DFT results

With DFT-PBE, we obtain for Zr4C3S (P6_3/mmc, hexagonal) a B_0 of 187 GPa.
Calculations on Fe2VSi (Fm-3m) with DFT (r2SCAN) yield a mean atomic volume of 11.1 Å³/atom. Experiment gives Fe2VSi (Fm-3m) a volume of 11.15 Å³/atom (diffraction).
With DFT (r2SCAN), we obtain for CeFe8Ni4 (I4/mmm, tetragonal) a ΔH_f of -0.08 eV per atom.
With r²SCAN+rVV10, we obtain for Mn2O(OH)Br2 (Pm, monoclinic) a ΔH_f of -1.38 eV per atom.
Calculations on Ac2TiO2N2 (I4/mmm, tetragonal) with r²SCANh yield a calculated smallest valence-to-conduction band separation at the same k-point of 1.41 eV, a density of 8.89 g/cm³ and an energy above the convex hull of competing phases of 1 meV/atom.
With DFT-PBE, we obtain for Ta3B8 (P6/mmm) a magnetic moment per atom of 0.00 μB/atom.
Calculations on CaU2TeO10 (P1, triclinic) with DFT (r2SCAN) yield a magnetic moment per atom of 0.00 μB/atom.
Calculations on Cs2ZnBr4 (Pnma) with HSEsol yield a magnetic moment per atom of 0.00 μB/atom.
Calculations on ScCuSi (P-62m, hexagonal) with DFT (r2SCAN) yield a density of 4.90 g/cm³, an energy above the convex hull of competing phases of -55 meV/atom, a cohesive energy (E_coh) of 4.89 eV per atom and a total density of states (TDOS) at E_F of 0.16 per eV per atom. Measurements on it find a density of 4.85 g/cm³ (Fe2P type, X-ray density, X-ray powder diffraction).
Calculations on Na3Li3B2N4 (P-4) (no spin) with DFT (r2SCAN) yield a mean atomic volume of 11.5 Å³/atom.
Calculations on MgCu2ZnAs2 (P4mm) with hybrid DFT (HSE06) yield a ΔH_f of -0.28 eV per atom.
Calculations on UNi2B2C (I4/mmm, tetragonal) with DFT (r2SCAN) yield a magnetic moment per atom of 0.00 μB/atom.
With r²SCAN+rVV10, we obtain for NiV2Br6 (Pnnm, orthorhombic) a magnetic moment per atom of 0.44 μB/atom.
With DFT (r2SCAN), we obtain for Li4Cu2S3 (P-1, triclinic) a ΔH_f of -1.06 eV per atom.
Calculations on Tl3PS4 (P-1) with DFT (r2SCAN) yield a magnetic moment per atom of 0.00 μB/atom.
Calculations on GdLuO3 (R-3, rhombohedral) with DFT (r2SCAN) yield a mean atomic volume of 14.4 Å³/atom.